As measured, Ni (Fm-3m) has a volume of 10.94 Å³/atom (293 K, diffraction). Within r²SCAN, Ni is found to have an average volume per atom of 11 A^3/atom.